First-principles data

HSE gives Bi substituting for Pb (site 4 of 4) in Pb4SnS3Se2 (Imm2) (1 in 12) a substitution energy of 1.15 eV.

MACE-MPA-0 (machine-learned potential) gives Zr4Ti2NbN7 (R-3m) a Hill-averaged shear modulus GH of 125.7 GPa, a Hill-averaged Young's modulus of 325.2 GPa, a stiffness matrix element C11 of 420.5 GPa, a stiffness matrix element C12 of 169.9 GPa, a stiffness matrix element C13 of 198.4 GPa and a stiffness matrix element C33 of 386.5 GPa.

PBEsol+D3(BJ) gives the (010) surface of ordered Ga0.6Al0.4P0.4Sb0.6 (Cm) (thickness t = 6.2 Å) (remark: doubtful: it includes the strain energy of another functional's geometry) a surface energy per unit area of 0.98 J/m².

LAK predicts that ordered Hf0.75Zr0.25Se2 (P1) has a direction-averaged hole mass mh (harmonic mean) of 0.320 m_0.

TASK predicts that La2Se2HF (P-6m2) has a computed maximum gap around the Fermi energy of 2.977 eV and a computed ε(lowest unoccupied) − ε(highest occupied) of 2.977 eV.

N12 predicts that a Lu atom occupying a Sr lattice site in tetragonal strontium titanate (I4/mcm) (1/8 substitution) (remark: doubtful) has a total magnetic moment per cell of 0.290 μB and a largest local spin magnetic moment μ_spin of 0.034 μB.

TPSS predicts that an In atom occupying a Cu lattice site in copper(I) tetracyanoborate (CuBC4N4) (P-43m) (1/4 substitution) (remark: doubtful: it includes the strain energy of another functional's geometry) has a substitution energy of 4.63 eV.

SCAN predicts that tiemannite (mercury selenide) has a mean atomic volume of 29.1 Å^3/atom. When it is measured, the volume is 28.15 Å³/atom (diffraction).